Simulation summary

In experiments on Al1 Co2 Mn1 (Fm-3m), the saturation moment per atom is 0.99 μB (polycrystal, 5 K, SQUID magnetometry). At the GAM level, Al1 Co2 Mn1 (space group P4/mmm) shows a net magnetic moment μ of 1.28 μB/atom.